DFT results

Calculations on monoclinic InGa6P4As3 (Cm) with r²SCAN yield a lattice constant a of 6.867 Å, a lattice constant b of 3.964 Å and a lattice constant c of 22.82 Å.

Calculations on I substituting for Te (site 2 of 4) in CdHg2Te3 (Pmm2) (1 in 12) with r²SCAN yield a lattice constant a of 4.677 Å, a lattice constant b of 14.09 Å, a lattice constant c of 6.616 Å, a mean distance from the doped site to its 4 nearest neighbours of 3.215 Å and a change in volume per atom of 2.543 %.

With r²SCAN, we obtain for an O dopant on a N site (ON) (site 2 of 5) in monoclinic GaAl5N5P (Cm) (1 in 15) a lattice constant a of 11.91 Å, a lattice constant b of 3.246 Å, a lattice constant c of 7.756 Å, a mean distance from the doped site to its 4 nearest neighbours of 1.999 Å and a change in volume per atom of 0.802 %.

With r²SCAN, we obtain for tetragonal BaMgAg (I4/mmm) a lattice constant a of 4.752 Å, a lattice constant c of 16.89 Å, a density of 4.693 g/cm³, a mean distance to the nearest neighbour of 3.122 Å and a shortest distance between two atoms of 2.902 Å.

Calculations on a Bi dopant on an In site (BiIn) in tetragonal indium germanate (I41/amd) (1 in 8) with r²SCAN yield a lattice constant a of 6.934 Å, a lattice constant c of 9.807 Å, a mean distance from the doped site to its 2 nearest neighbours of 2.302 Å and a change in volume per atom of 1.604 %.

With r²SCAN, we obtain for monazite-type BiPO4 (P21/c) a lattice constant a of 6.488 Å, a lattice constant b of 6.965 Å, a lattice constant c of 8.175 Å and a β of the conventional cell of 126.5 °. As measured, it has b = 6.941 Å (300 K, powder neutron diffraction, on the paper's own axes).

With r²SCAN, we obtain for a Co dopant on a Ni site (CoNi) (next to 3 Ge, 3 Ni, 1 Pt and 3 Si) in monoclinic Pt3Ni5Ge3Si5 (Cm) (1 in 10) a lattice constant a of 10.66 Å, a lattice constant b of 6.960 Å, a lattice constant c of 7.909 Å, a mean distance from the doped site to its 10 nearest neighbours of 2.534 Å and a change in volume per atom of -0.376 %.

Calculations on a P dopant on a Te site (PTe) in triclinic Hf3Te (P1) (1 in 8) with r²SCAN yield a lattice constant a of 5.546 Å, a lattice constant b of 8.367 Å, a lattice constant c of 8.380 Å, a mean distance from the doped site to its 9 nearest neighbours of 2.771 Å and a change in volume per atom of -1.628 %.

With r²SCAN, we obtain for orthorhombic MoRu6Al5 (Immm) a lattice constant a of 4.250 Å, a lattice constant b of 6.004 Å, a lattice constant c of 12.72 Å, a density of 8.569 g/cm³, a mean distance to the nearest neighbour of 2.592 Å and a shortest distance between two atoms of 2.588 Å.

With r²SCAN, we obtain for an Y dopant on an In site (YIn) in Cu3Au-type Pt3In (25% Y) a lattice constant a of 4.040 Å, a mean distance from the doped site to its 12 nearest neighbours of 2.880 Å and a change in volume per atom of 1.615 %.

Calculations on a Pd dopant on a Si site (PdSi) in tetragonal Hf3Si2 (P4/mbm) (4.17% Pd) with r²SCAN yield a lattice constant a of 7.022 Å, a lattice constant c of 3.651 Å, a mean distance from the doped site to its 9 nearest neighbours of 2.775 Å and a change in volume per atom of 0.361 %.

Calculations on tetragonal Hf2RhNiCu2Al2 (P-4m2) with r²SCAN yield a lattice constant a of 4.356 Å and a lattice constant c of 6.183 Å.

With r²SCAN, we obtain for a Bi dopant on a Se site (BiSe) (site 1 of 2) in triclinic Pb7S2Se3Te2 (P-1) (1 in 6) a lattice constant a of 4.428 Å, a lattice constant b of 7.665 Å, a lattice constant c of 13.28 Å, a mean distance from the doped site to its 6 nearest neighbours of 3.190 Å and a change in volume per atom of 1.773 %.

Calculations on trigonal HfZrSn2Se8 (P-3m1) with r2SCAN+D3(BJ) yield a lattice constant a of 3.794 Å and a lattice constant c of 24.85 Å.

Calculations on Sb substituting for Zn in KZn2BO3Br2 (R32) (1 in 14) with r²SCAN yield a lattice constant a of 4.948 Å, a lattice constant c of 29.07 Å, a mean distance from the doped site to its 3 nearest neighbours of 2.228 Å and a change in volume per atom of 1.690 %.

Calculations on orthorhombic BaSrGe2 (Pmc21) with r²SCAN yield a lattice constant a of 4.232 Å, a lattice constant b of 6.326 Å, a lattice constant c of 9.195 Å, a density of 4.994 g/cm³, a mean distance to the nearest neighbour of 2.995 Å and a shortest distance between two atoms of 2.628 Å.

Calculations on cubic Ca3TlN (Pm-3m) with r²SCAN yield a lattice constant a of 4.916 Å.

Calculations on a N dopant on a C site (NC) (site 2 of 2) in Ti5Al2C3 MAX phase (11.1% N) with r²SCAN yield a lattice constant a of 3.057 Å, a lattice constant c of 48.41 Å, a mean distance from the doped site to its 6 nearest neighbours of 2.116 Å and a change in volume per atom of -0.644 %.

With r²SCAN, we obtain for Cu2Sb-type manganese aluminum germanide (P4/nmm) a lattice constant a of 3.858 Å and a lattice constant c of 5.976 Å. Experiment gives MnAlGe (P4/nmm) a = 3.914, c = 5.933 Å (Cu2Sb type).

Calculations on tetragonal ScRhCu2 (P4/mmm) with r²SCAN yield a lattice constant a of 3.708 Å and a lattice constant c of 4.054 Å.

With r²SCAN, we obtain for Ti3Ga (Pm-3n) a lattice constant a of 5.055 Å.

With PBEsol, we obtain for a (110) thin film of Ti2TaIr (about 9 Å thick) a lattice constant a of 4.361 Å, a lattice constant b of 6.565 Å, a mean distance to the nearest neighbour of 2.623 Å and a height between the outermost atoms of 6.678 Å.

With PBEsol, we obtain for tetragonal FeCoGa (I4mm) a lattice constant a of 2.840 Å, a lattice constant c of 8.579 Å, a density of 8.855 g/cm³, a mean distance to the nearest neighbour of 2.433 Å and a shortest distance between two atoms of 2.412 Å.

Calculations on an Au dopant on a Pt site (AuPt) (next to 3 Pt and 9 Rh) in monoclinic Rh7Pt5 (C2/m) (10% Au) with r²SCAN yield a lattice constant a of 11.62 Å, a lattice constant b of 3.853 Å, a lattice constant c of 8.664 Å, a mean distance from the doped site to its 12 nearest neighbours of 2.760 Å and a change in volume per atom of 0.618 %.

Calculations on Si substituting for C (next to 3 Ti and 3 Zr) in Zr2Ti2VC5 (R-3m) (1 in 20) with r²SCAN yield a lattice constant a of 3.184 Å, a lattice constant c of 38.71 Å, a mean distance from the doped site to its 6 nearest neighbours of 2.418 Å and a change in volume per atom of 2.584 %.

Calculations on orthorhombic Zr2AuB2 (Cmmm) with r²SCAN yield a lattice constant a of 3.144 Å, a lattice constant b of 13.34 Å, a lattice constant c of 3.404 Å, a density of 9.327 g/cm³, a mean distance to the nearest neighbour of 2.269 Å and a shortest distance between two atoms of 1.726 Å.

Calculations on monoclinic CoBiS2 (C2/m) with PBEsol yield a lattice constant a of 5.838 Å, a lattice constant b of 3.371 Å, a lattice constant c of 8.058 Å, a density of 7.166 g/cm³, a mean distance to the nearest neighbour of 2.378 Å and a mean distance from Co to its 6 nearest neighbours of 2.232 Å.

Calculations on a Sn dopant on a Ga site (SnGa) in cubic Co7Ga (Fm-3m) (1 in 4) with r²SCAN yield a lattice constant a of 7.144 Å, a mean distance from the doped site to its 12 nearest neighbours of 2.590 Å and a change in volume per atom of 1.858 %.

Calculations on a Nb dopant on a Ta site (NbTa) in orthorhombic TaWSi (Pnma) (1 in 8) with r²SCAN yield a lattice constant a of 6.759 Å, a lattice constant b of 3.399 Å, a lattice constant c of 8.048 Å, a mean distance from the doped site to its 15 nearest neighbours of 3.001 Å and a change in volume per atom of 0.119 %.

With r²SCAN, we obtain for tetragonal MnPd6Ni (P4/mmm) a lattice constant a of 3.863 Å and a lattice constant c of 7.743 Å.

With r²SCAN, we obtain for CsCl-type NiMn a lattice constant a of 2.920 Å. In experiments on it, a = 2.98 Å (diffraction).

Calculations on Sr2CaAu2 (P4/mbm) with PBEsol yield a lattice constant a of 8.090 Å, a lattice constant c of 4.491 Å, a density of 6.884 g/cm³, a mean distance to the nearest neighbour of 3.127 Å and a shortest distance between two atoms of 2.995 Å.